Simulation summary

Compound  Space group  System  Method  Remark  Result  measured
BaSn2Ge2  I4/mmm, #139  (100) face, 7.4 Å film  mBEEF  doubtful  density of states within about 0.2 eV of the Fermi energy 0.494 states/eV per atom  -
Cu5AgO2  Cm, #8  -  DFT (PBEsol)  doubtful: the cell and its end members may not have kept one structure  enthalpy of mixing ΔH_mix from the P-31m end members Ag3O and Cu3O 8.607 meV atom⁻¹  -
Sr2AuN  R3m, #160  (11-20) face, 5.7 Å film  optB88-vdW  doubtful: it includes the strain energy of another functional's geometry  surface energy per unit area 1.07 J m-2  -
TiV2  I4/mmm, #139  (110) face, 8.6 Å film  r2SCAN meta-GGA  -  density of states within about 0.2 eV of the Fermi energy 1.478 states/eV per atom  -
Pb2SeTe  P4/nmm  -  vdW-DF-cx  -  calculated Eg^dir 0.341 eV  PbSe0.5Te0.5 (alloy, Fm-3m): band gap = 0.3 eV (300 K, optical gap)
InGa4AsSb4  Cm, #8  neutral antisite arsenic on the gallium sublattice (As_Ga) (site 4 of 4), 30-atom cell  vdW-DF-C09  doubtful: the k-points may have missed a band edge, or a crossing of bands  calculated maximum bandgap in the neighbourhood of the Fermi energy 0.408 eV; calculated occupied-unoccupied gap 0.408 eV  -
FePd7  Fm-3m, #225  neutral antisite iron on the palladium sublattice (Fe_Pd) (next to 12 Pd), 32-atom cell  N12  -  density of states within about 0.4 eV of the Fermi energy 1.243 states/eV per atom; near-EF spin polarization -34.95 %; total magnetic moment per cell 24.53 μB; maximum atom-resolved spin moment 3.193 μB  -
Ca2SnBiO6  R3  neutral Bi-on-Ca antisite (site 2 of 2), 30-atom cell  r2SCAN meta-GGA  -  mean radial displacement of the defect's first coordination shell (positive outward) -0.040 angstrom; largest host-atom relaxation distance 0.333 angstrom  -
Eu2Cu3AuGe4  C222, #21  -  SevenNet-l3i5 (machine-learned potential)  -  transverse wave speed cT in a polycrystalline solid 1.773 km/s; Debye temperature from elastic constants 222.6 K  -
Co4SiGe  Pmc21  neutral Ge-on-Co antisite (next to 8 Co, 2 Ge and 3 Si), 24-atom cell  r2SCAN meta-GGA  -  mean radial displacement of the defect's first coordination shell (positive outward) 0.044 angstrom; largest host-atom relaxation distance 0.330 angstrom  -
ordered Sn0.0625Ge0.5625Si0.375  R3m, #160  -  HSE06 hybrid DFT  -  calculated maximum bandgap in the neighbourhood of the Fermi energy 0.793 eV; calculated occupied-unoccupied gap 0.793 eV  -
Au5Ag5Sn2  C2/m, #12  cadmium-on-gold substitution (Cd_Au) (next to 7 Ag, 3 Au and 2 Sn), 1 in 15  DFT (PBEsol)  -  density of states within about 0.4 eV of the Fermi energy 0.279 states/eV per atom  -
ScPtAl  Pnma, #62  -  DFT (PBEsol)  -  lowest Γ-point phonon frequency excluding acoustic modes (imaginary reported as negative) 51.88 cm^-1  -
BaCu4P2  R-3m, #166  zinc-on-copper substitution (Zn_Cu) (6-fold site), 1 in 16  r2SCAN meta-GGA  -  density of states within about 0.4 eV of the Fermi energy 0.226 states/eV per atom  -
Sc4As3Te  P63/mmc, #194  phosphorus-on-arsenic substitution (P_As) (site 1 of 2), 1 in 18  HSE06 hybrid DFT  -  density of states within about 0.4 eV of the Fermi energy 0.239 states/eV per atom  -
CdHg4SSe4  Imm2  (010) surface, 6.5 Å film  r2SCAN meta-GGA  -  E_vac − E_CBM 4.61 eV  -